{"formula": "YMn2Si2", "sg": "I4/mmm", "xc": "vdW-DF-C09", "density of states within about 0.2 eV of the Fermi level [states/eV per atom]": 0.531, "spin polarisation near the Fermi level [%]": -4.74, "largest spin moment on one atom [μB]": 1.798, "experiment": "ordered moment 2.4 μB (for Mn, 80 K, neutron powder diffraction)"}
{"formula": "cubic perovskite cesium strontium fluoride", "case": "substitutional S impurity at the F site, 1/21 substitution", "xc": "r2SCAN+D4", "net spin moment of the cell [μB]": 1, "largest spin moment on one atom [μB]": 0.789}
{"formula": "VTi7Si8", "sg": "No. 47", "xc": "HSE", "density of states within about 0.4 eV of the Fermi level [states/eV per atom]": 0.434}
{"formula": "V3Zn2O8", "sg": "No. 12", "xc": "r²SCAN", "remark": "doubtful: the cell may not be fully relaxed", "lattice constant a [Å]": 10.39, "lattice constant b [Å]": 5.697, "lattice constant c [Å]": 4.943}
{"formula": "In4Al3Sb7", "sg": "Cm", "case": "Ge substituting for Sb (site 5 of 7), 1 in 21", "xc": "GGA-PBEsol", "calculated widest gap near the Fermi level [eV]": 0.314, "calculated gap between filled and empty levels [eV]": 0.000}
{"formula": "Ba4InGa3Bi4", "sg": "P3m1", "xc": "GGA-PBEsol", "volume [Å³/atom]": 33.4}
{"formula": "Cu2NiMn", "sg": "No. 139", "case": "(100) surface, 7.0 Å slab", "xc": "GGA-PBEsol", "net magnetic moment [μB/atom]": 1.09}
{"formula": "InSc3S6", "sg": "No. 146", "case": "substitutional As impurity at the S site (site 2 of 2), 16.7% As doping", "xc": "r²SCAN", "net spin moment of the cell [μB]": 1, "largest spin moment on one atom [μB]": 0.453}
{"formula": "AlNiRuNb", "sg": "No. 119", "case": "(100) surface, 4.0 Å slab", "xc": "GGA-PBEsol", "work function [eV]": 4.08}
{"formula": "MoV2Nb8", "case": "(100) thin film, ~8 Å thick, indexed on the ordered crystal's axes, outermost V replaced by Ta", "xc": "r²SCAN", "work function [eV]": 3.80}
{"formula": "Nb3MnS6", "sg": "P6322", "case": "Cd substituting for Mn, 1 in 4", "xc": "r²SCAN", "density of states within about 0.4 eV of the Fermi level [states/eV per atom]": 0.352, "spin polarisation near the Fermi level [%]": 38.49, "net spin moment of the cell [μB]": 12.51, "largest spin moment on one atom [μB]": 4.245}
{"formula": "MoNb5", "sg": "No. 65", "case": "(010) surface, 20.5 Å slab", "xc": "GGA-PBEsol", "mean distance to the nearest neighbour [Å]": 2.740, "distance between the film's outermost nuclei [Å]": 18.10, "shortest distance between two atoms [Å]": 2.673}
{"formula": "Mg8N4H3F", "sg": "No. 166", "xc": "r²SCAN", "onset of strong absorption (10 per μm) [eV]": 3.607, "reflectance at 589 nm [%]": 14.78, "refractive index at 589 nm": 2.249, "extinction coefficient at 589 nm": 0.021, "refractive index at 193 nm": 2.031, "extinction coefficient at 193 nm": 1.224}
{"formula": "chalcopyrite copper gallium telluride", "case": "substitutional As impurity at the Cu site, 1/8 substitution", "xc": "r²SCAN", "mean distance from the doped site to its 4 nearest neighbours [Å]": 2.696, "change in volume per atom [%]": 2.218}
{"formula": "Mn2AsSb", "sg": "No. 187", "case": "(11-20) surface, 3.7 Å slab", "xc": "v2-sregTM", "density of states within about 0.2 eV of the Fermi level [states/eV per atom]": 0.618, "largest spin moment on one atom [μB]": 3.631}
{"formula": "TiAlScO5", "sg": "No. 36", "case": "substitutional Cl impurity at the O site (site 1 of 5), 1/30 substitution", "xc": "PBEsol+DMFT", "largest lasting moment of a d shell in the paramagnet [μB]": 0.946, "largest instantaneous moment of a d shell [μB]": 1.374}
{"formula": "Pd2AgSn2", "sg": "P-3m1", "xc": "r²SCAN", "lattice constant a [Å]": 4.561, "lattice constant c [Å]": 5.475, "density [g/cm³]": 9.394, "mean distance to the nearest neighbour [Å]": 2.732, "shortest distance between two atoms [Å]": 2.714}
{"formula": "Al2ZnPt5", "sg": "No. 65", "xc": "GGA-PBEsol", "calculated band gap [eV]": 0.00}
{"formula": "Zn2MgSr", "sg": "No. 166", "xc": "LDA", "remark": "doubtful: it includes the strain energy of another functional's geometry", "formation energy [eV/atom]": -0.14}
{"formula": "bcc vanadium", "case": "Ti on a lattice site, 6.25% Ti doping", "xc": "r2SCAN+D3(BJ)", "density of states within about 0.4 eV of the Fermi level [states/eV per atom]": 1.584}
{"formula": "Ni6BSi2", "sg": "P31m", "case": "neutral Si vacancy, 27-atom cell", "xc": "AM05", "density of states within about 0.4 eV of the Fermi level [states/eV per atom]": 0.671}
{"formula": "Cs2PtF6 (cesium hexafluoroplatinate(IV))", "sg": "No. 164", "case": "(11-20) surface, 6.2 Å slab", "xc": "HSE", "mean distance to the nearest neighbour [Å]": 2.140, "distance between the film's outermost nuclei [Å]": 5.166, "shortest distance between two atoms [Å]": 1.922}
{"formula": "Al2Bi2SrO7", "sg": "No. 155", "case": "neutral O monovacancy (2-fold site), 48-atom cell, chemical potentials of the pure elements", "xc": "r²SCAN", "formation energy [eV]": 6.11}
{"formula": "Ag2Al7", "sg": "P-31m", "xc": "EAM (force field)", "volume [Å³/atom]": 16.7}